First-principles data

We ran HSE on VRh3(0001) surface in P63/mmc, No. 194 (t_film = 6.4 Å) (remark: doubtful: it includes the strain energy of another functional's geometry) and found that its surface energy is 2.56 J/m^2.
When an atomically thin sheet of AsNbO4 in P-1, No. 2 (2-layer stack) is calculated with rVV10, the EA is 3.63 eV.
We ran r²SCAN on Zr3AlN in Cmcm, No. 63 and found that its calculated density is 5.973 g/cc, its mean nearest-neighbour distance is 2.395 Å, its unit cell dimension a is 3.372 Å, its length of lattice vector b is 11.54 Å, its lattice constant c is 8.987 Å and its average distance between Zr and its 2 nearest neighbours is 2.278 Å. Experiment gives it a = 3.369, b = 11.498, c = 8.982 Å (single crystal, single-crystal X-ray diffraction, on the paper's own axes).
When Ti5Se4 in I4/m, No. 87 is calculated with r²SCAN+SOC, the N(E) within ~0.2 eV of E_F is 0.717 states/eV per atom.
We ran GGA-PBEsol on the Bi_Pb defect in Y3PbC in Pm-3m, No. 221 (1/8 substitution) and found that its substitution energy E_sub is -0.07 eV.
When the H_O defect (2-fold site) in MgV2O6 in C2/m, No. 12 (1/36 substitution) is calculated with HSE (remark: doubtful: it includes the strain energy of another functional's geometry), the substitution energy E_sub is 3.17 eV.
We ran HSE06+D3 on FeNb2S6 in Cm, No. 8 and found that its Voigt–Reuss–Hill shear modulus is 24.09 GPa, its E_Hill is 61.34 GPa and its Poisson's ratio (Hill) is 0.273.
When a neutral S interstitial in PbSnSSe in R3m (32-atom cell, from the pure elements) is calculated with r²SCAN (remark: doubtful: it includes the strain energy of another functional's geometry), the defect formation energy is 1.89 eV.
We ran LDA on a neutral F interstitial in ZnTiN2 in I-42d (40-atom cell) and found that its computed maximum bandgap in the neighbourhood of the Fermi energy is 1.644 eV and its computed gap between the highest occupied and lowest unoccupied levels is 0.000 eV.
We ran r²SCAN on the Pb_Sn defect in CaPd2Sn in P63/mmc, No. 194 (1/8 substitution) and found that its N(E) within ~0.4 eV of E_F is 0.482 states/eV per atom.
We ran HISS on the (010) surface of Ba3Au4Cu2 in C2/m (9.2 Å film) (remark: doubtful: it includes the strain energy of another functional's geometry) and found that its surface energy is 0.65 J/m^2.
When Na3AuO2(100) surface in P42/mnm, No. 136 (t_film = 14.5 Å) is calculated with r²SCAN, the surface energy is 0.60 J/m^2.
We ran HSEsol on the neutral S_Sn defect (site 1 of 3) in TiSn3NbS10 in P3m1, No. 156 (cell size N_atoms = 45) and found that its N(E) within ~0.4 eV of E_F is 0.171 states/eV per atom.
When VW8 in I4/mmm is calculated with GGA-PBEsol (remark: without LO-TO splitting), the top zone-centre optical mode is 290 1/cm.
We ran BEEF-vdW on Nb3WSeTe7 in Cm, No. 8 and found that its N(E) within ~0.4 eV of E_F is 0.650 states/eV per atom.
We ran r²SCAN on a neutral F vacancy in Tl2TiFCl4 in P4/mmm (32-atom cell) and found that its mean outward displacement of first-shell atoms from the defect site is -0.220 Å and its largest host-atom relaxation distance is 0.220 Å.
We ran optB86b-vdW on the P_N defect in Ca2N in R-3m, No. 166 (1/16 substitution) and found that its N(E) within ~0.4 eV of E_F is 0.319 states/eV per atom.
When Ba4Mg4Si3Ge in Pm, No. 6 is calculated with r²SCAN, the Debye temperature (elastic) is 258.9 K.
We ran MACE-MPA-0 (machine-learned potential) on a neutral Sr vacancy (site 1 of 2) in Sr3LaTaAl3O12 in Amm2 (40-atom cell, from the pure elements) and found that its defect formation energy is 8.66 eV.
We ran r²SCAN on the neutral V_Si defect (site 1 of 2) in RuCoNi2Si8 in I4/mmm, No. 139 (cell size N_atoms = 24) and found that its N(E) within ~0.4 eV of E_F is 0.320 states/eV per atom.
We ran r²SCAN on HfAuAl(11-20) surface in P-6m2, No. 187 (t_film = 11.0 Å) and found that its work function Φ is 4.59 eV.
When NaO in Immm, No. 71 is calculated with GGA-PBEsol, the volume is 13.1 A^3/atom. As measured, NaO (P-62m) has a volume of 12.48 Å³/atom (diffraction).
We ran HSE on Au substituting for Cd in Cu2CdSiS4 in Pmn21 (1 in 4) and found that its computed maximum bandgap in the neighbourhood of the Fermi energy is 2.314 eV and its computed gap between the highest occupied and lowest unoccupied levels is 0.000 eV. In experiments on undoped Cu2CdSiS4 (Pmn21), the band gap is 2.52 eV (powder, UV/Vis/NIR diffuse reflectance).
When Sr2BiF2(101) surface in I4/mmm, No. 139 (t_film = 15.5 Å) is calculated with GGA-PBEsol, the N(E) within ~0.2 eV of E_F is 0.105 states/eV per atom.